We ran PBEsol+U on manganese(II) titanate (space group Imma, #74) (remark: not the ground state) and found that its largest spin moment on one atom is 4.606 μB. In the lab, MnTiO3 (trigonal, R-3) shows an ordered moment of 4.55 μB (for Mn, 4.2 K). We ran PBE+U on rutile-type nickel difluoride and found that its largest spin moment on one atom is 1.864 μB. Experiment gives it an ordered moment of 2 μB (rutile, for Ni). We ran r2SCAN on CuTiF6 (space group P-1) and found that its largest spin moment on one atom is 0.805 μB. When Mn3Ni9Ge4 (space group P4/mmm) is calculated with PBE, the largest spin moment on one atom is 3.290 μB. We ran PBE on Mn4CoB2Si (space group I4/mcm) and found that its largest spin moment on one atom is 2.190 μB. When CoMg5O6 (space group P3m1, #156) is calculated with PBEsol, the largest spin moment on one atom is 2.510 μB. We ran r2SCAN on MnHf3O4F6 (space group Fm-3m) and found that its largest spin moment on one atom is 4.650 μB. We ran r2SCAN on a sheet of VSSe (on the lattice of MoSSe) and found that its largest spin moment on one atom is 1.079 μB. When Cu4GaAsO8 (space group I-4m2) is calculated with r2SCAN, the largest spin moment on one atom is 0.668 μB. We ran PBEsol on strontium nickel molybdate (space group Fm-3m, #225) (+2% biaxial (001) strain at constant perpendicular cell length) and found that its largest spin moment on one atom is 1.563 μB, its energy relative to the unstrained cell is 9.533 meV/atom and its mean in-plane stress, positive in tension is 6.426 GPa. When unstrained Sr2NiMoO6 (I4/m) is measured, the ordered moment is 1.88 μB (for Ni, 20 K, neutron powder diffraction). When FeMnO6Ti2 (space group R3, #146) (under 4.5 GPa pressure) is calculated with r2SCAN, the largest spin moment on one atom is 3.952 μB. We ran PBEsol on CaMgMnO4 (space group Fmm2, #42) and found that its largest spin moment on one atom is 2.490 μB. We ran PBEsol on EuGe2Zn2 (space group P4/nmm, #129) (+4.5% biaxial (110) strain at constant perpendicular cell length) and found that its largest spin moment on one atom is 6.569 μB, its energy relative to the unstrained cell is 35.40 meV/atom and its mean in-plane stress, positive in tension is 6.095 GPa. We ran PBEsol on a freestanding sheet of CrGeTe3 and found that its largest spin moment on one atom is 2.990 μB. When AlFeLa2O6 (space group P4/mmm, #123) is calculated with r²SCAN+rVV10, the largest spin moment on one atom is 4.129 μB. We ran LAK on EuHfKNbO6 (space group F-43m, #216) and found that its largest spin moment on one atom is 6.460 μB. We ran PBEsol on manganese(II) telluride (space group P63/mmc, #194) (ε_[11-20] = -2%, uniaxial) (remark: not the ground state) and found that its largest spin moment on one atom is 3.450 μB, its energy relative to the unstrained cell is 1.597 meV/atom and its uniaxial stress, positive in tension is -1.156 GPa. Experimentally, MnTe (P63/mmc) has an ordered moment of 4.62 μB (for Mn, at 2 K, by neutron diffraction, on a single crystal). When Cs2RbNi3F9 (space group P63/mmc) is calculated with PBE+U, the largest spin moment on one atom is 1.830 μB. We ran PBE on Mn2O4Sr (space group C2/c, #15) (ε_[100] = +0.5%, uniaxial) and found that its largest spin moment on one atom is 2.945 μB, its energy relative to the unstrained cell is 0.051 meV/atom and its uniaxial stress, positive in tension is 0.286 GPa. When chromium difluoride (space group P21/c, #14) (biaxially strained by -1.2% in the (100) plane) is calculated with PBE+D3(BJ), the largest spin moment on one atom is 3.049 μB, the energy relative to the unstrained cell is 0.984 meV/atom and the mean in-plane stress, positive in tension is -0.918 GPa. Experimentally, unstrained CrF2 (distorted rutile, P21/c) has an ordered moment of 3.96 μB (for Cr). We ran LDA+U on CoF4Ni (space group Cmmm, #65) (biaxially strained by +2.4% in the (001) plane) (remark: doubtful: the cell isn't fully relaxed) and found that its largest spin moment on one atom is 2.691 μB, its energy relative to the unstrained cell is -78.53 meV/atom and its mean in-plane stress, positive in tension is 2.027 GPa. We ran PBE+U on AgGe2NiO6 (space group C2/c, #15) and found that its largest spin moment on one atom is 1.800 μB. When Cd3LiO12V4 (space group R-3, #148) is calculated with PBE+U, the largest spin moment on one atom is 1.030 μB. When NaTi2Cr6O13 (space group R-3) is calculated with r2SCAN, the largest spin moment on one atom is 3.040 μB. When NaNiO3Sr (space group Cmce, #64) is calculated with r2SCAN, the largest spin moment on one atom is 1.760 μB. We ran PBEsol on CrLaO6Te (space group P-31c, #163) (ε_[11-20] = +2.25%, uniaxial) and found that its largest spin moment on one atom is 2.690 μB, its energy relative to the unstrained cell is 3.139 meV/atom and its uniaxial stress, positive in tension is 3.537 GPa. We ran LDA on cubic perovskite rubidium nickel trifluoride and found that its largest spin moment on one atom is 1.429 μB. When CrFe3O6 (space group R3, #146) is calculated with BLYP, the largest spin moment on one atom is 3.753 μB. When thiospinel zinc thiochromite (opposite spins on successive (001) layers) is calculated with PBE, the largest spin moment on one atom is 2.768 μB and the energy relative to the ferromagnetic start is 12.13 meV per Cr atom. When ordered MnTe0.5Se0.5 (space group R-3m, #166) ([11-20]–[0001] shear strain: +3%) is calculated with PBEsol, the largest spin moment on one atom is 3.879 μB, the energy relative to the unstrained cell is 2.285 meV/atom and the shear stress is 1.201 GPa. When As2NiO6 (space group P-31m, #162) is calculated with r²SCAN+rVV10, the largest spin moment on one atom is 1.728 μB. Measurements on As2NiO6 (P-31m) find an ordered moment of 2.11 μB (for Ni, neutron powder diffraction). When vanadium(III) oxide chloride (space group Pmmn, #59) (biaxially strained by +2.25% in the (001) plane) is calculated with r²SCAN+rVV10, the largest spin moment on one atom is 1.542 μB, the energy relative to the unstrained cell is 9.931 meV/atom and the mean in-plane stress, positive in tension is 4.283 GPa. Measurements on VOCl (Pmmn) find an ordered moment of 1.3 μB (for V, roughly, at 2 K, by neutron diffraction, on a powder).